DFT results

HSE06 hybrid DFT gives MgMoO6Te in P312, No. 149 a softest optical mode frequency at q = 0 (negative if unstable) of -247.8 cm-1.
DFT (PBEsol) predicts that InK2O4Sc in P2/m, No. 10 (remark: without LO-TO splitting) has a highest optical phonon frequency at Γ of 509 cm-1.
rev-vdW-DF2 predicts that trigonal Se in P3121 (-2% biaxial strain in the (10-10) plane) (remark: without LO-TO splitting) has a highest optical phonon frequency at Γ of 203 cm-1. In experiments on unstrained Se (trigonal, P3121), the highest zone-centre phonon is 237 cm⁻¹ (A1 Raman).
Stillinger-Weber (force field) gives Hg2S2Te3Zn3 in R3m, No. 160 a single-crystal elastic constant C44 of 20.89 GPa, a ν_H of 0.344, a longitudinal sound speed in the polycrystalline material of 3.852 km/s, a S-wave velocity of the polycrystalline material of 1.879 km/s and a Debye temperature from elastic constants of 210.3 K.
PET-MAD-S 1.6 (machine-learned potential) predicts that As2In4NP in Cm, No. 8 has an atomic volume of 24.1 Å^3/atom.
SevenNet-l3i5 (machine-learned potential) gives AlGa in P-6m2 an atomic volume of 17.8 Å^3/atom.
r2SCAN meta-GGA gives Au3Pt2 in R-3m, No. 166 (biaxially strained by +1% in the (0001) plane) (remark: without LO-TO splitting) a highest optical phonon frequency at Γ of 162 cm-1.
DFT-LDA predicts that Au2AgIn in P4/mmm has a density of electronic states g(E) within roughly 0.2 eV on either side of the Fermi level of 0.275 states/eV per atom and a mean Fermi speed of 11.89 10⁵ m/s.
r2SCAN meta-GGA predicts that Ga4In2PSb5 in P3m1, No. 156 has an atomic volume of 29.4 Å^3/atom.
DFT (PBEsol) predicts that Al2O8PSb in Cmmm, No. 65 has a hole effective mass (harmonic mean over directions) of 1.405 m_e, a Hill-averaged shear modulus G_H of 148.6 GPa, an E_VRH of 367.3 GPa, a ν_H of 0.236 and a longitudinal sound speed in the polycrystalline material of 9.211 km/s.
HISS gives Cd2N2S3Se3 in P1, No. 1 a theoretical band gap E_g of 0.00 eV.
DFT (PBEsol) predicts that B3 OZn (remark: without LO-TO splitting) has a highest optical phonon frequency at Γ of 385 cm-1. Experimentally, OZn (P63mc) has a highest zone-centre phonon of 552 cm⁻¹ (the silent B1 mode, at 10 K, by inelastic neutron scattering, on a single crystal).
HSE06 hybrid DFT predicts that Ba2O6RuSn in P4/mmm, No. 123 (remark: doubtful) has an atomic volume of 13.4 Å^3/atom.
DFT-LDA predicts that D019 Ir3Mo has an E_f of -0.37 eV/atom.
DFT (PBEsol) gives CsBrF2 in R-3m a static k value of 5.8.
r2SCAN+rVV10 predicts that PS3Sn in R-3, No. 148 (-3% strain along [11-20], no Poisson relaxation) has a strain energy per atom of 3.907 meV per atom and an axial stress under uniaxial loading (tensile positive) of -1.807 GPa.
r2SCAN meta-GGA gives HfO3Sr in R-3, No. 148 (biaxially strained by -1% in the (0001) plane) (remark: without LO-TO splitting) a highest optical phonon frequency at Γ of 677 cm-1.
DFT (PBEsol) gives MgRuPdIn in F-43m an atomic volume of 15.8 Å^3/atom.
HISS gives CaPd2Sn in C2/m, No. 12 an atomic volume of 21.4 Å^3/atom.
GW (G0W0 from HSE06) gives PbS4Zn3 in P-43m, No. 215 a theoretical band gap E_g of 2.14 eV.
DFT (PBEsol) gives Ag4CaNi in P-6m2, No. 187 a single-crystal elastic constant C33 of 172.5 GPa, a single-crystal elastic constant C44 of 33.65 GPa, an intraband plasma frequency ω_p (isotropic average) of 5.020 eV, an unscreened plasma energy in the basal plane of 4.901 eV, a ħω_p,c of 5.248 eV and a ρ_0λ averaged over transport directions of 14.14 10⁻¹⁶ Ω m².
TASK predicts that F3O3Rb3W in R3, No. 146 has a conduction-band effective mass of 5.27 m_e.
rev-vdW-DF2 gives Rh9TiZr2 in P-3m1, No. 164 a density of electronic states g(E) within roughly 0.4 eV on either side of the Fermi level of 0.897 states/eV per atom.
HSE06 hybrid DFT gives ZrMo2O8 in C2/c (-1.5% uniaxial strain along [001]) a theoretical band gap E_g of 4.35 eV.